First-principles data

PbTe [P21/m], at a pressure of 1.5 GPa / SevenNet-0 (machine-learned potential) / volume 34.1 Å³/atom; vs observed: PbTe (Fm-3m) at ambient pressure: volume = 33.73 Å³/atom (diffraction)
La2Ag2O5 [C2/m], -4.5% (100) biaxial strain / r2SCAN (remark: without LO-TO splitting) / highest zone-center phonon frequency 650 cm-1